According to GGA-PBEsol, HfO₂ (Pca2₁, orthorhombic) has a V/N of 10.9 A^3/atom. Experiment gives HfO2 (P21/c) a volume of 11.53 Å³/atom (diffraction).